We ran r²SCAN+U+rVV10 on Mn2Ti2F15 (P21) and found that its average volume per atom is 14.9 Å3/atom.
When WO3 (P4_12_12) is calculated with r²SCAN+U, the average volume per atom is 16.9 Å3/atom. In experiments on WO3 (P21/c), the volume is 13.24 Å³/atom (diffraction).
When RuIrF6 (R-3) is calculated with r2SCAN meta-GGA, the average volume per atom is 12.2 Å3/atom.
When VAsO3 (Pnma) is calculated with r²SCAN+U, the average volume per atom is 10.9 Å3/atom.
We ran r²SCAN+rVV10 on ScSbSe3 (R3m) and found that its average volume per atom is 25.6 Å3/atom.
We ran r²SCAN+rVV10 on Ba10CuB5N12 (Pnnm) and found that its average volume per atom is 19.4 Å3/atom.
We ran r2SCAN meta-GGA on ReCoSi (Pnma) and found that its average volume per atom is 12.0 Å3/atom.
When Cu3MgCdIn3Si4S16 (Pc) is calculated with r2SCAN meta-GGA, the average volume per atom is 22.2 Å3/atom.
We ran r²SCAN+rVV10 on NaGe30MoTe32 (R3m) and found that its average volume per atom is 27.0 Å3/atom.
When inverse Heusler Mn2CoSi is calculated with r2SCAN meta-GGA, the average volume per atom is 11.2 Å3/atom.
We ran r2SCAN meta-GGA on Mg2PtAl (P6_3/mmc) and found that its average volume per atom is 17.7 Å3/atom.
We ran r²SCAN+rVV10 on SrYGaGeO6 (Pc) and found that its average volume per atom is 11.0 Å3/atom.
When Bi2O2(SO4) (C2/c) is calculated with HSE06 hybrid DFT, the average volume per atom is 13.3 Å3/atom.
When MgAl12 (R-3) is calculated with r2SCAN meta-GGA, the average volume per atom is 16.3 Å3/atom.
We ran r²SCAN+rVV10 on Sc4Zr9S24 (P-31m) and found that its average volume per atom is 23.0 Å3/atom.
When CsPaAs2 (R-3m) is calculated with r²SCAN+rVV10, the average volume per atom is 32.8 Å3/atom.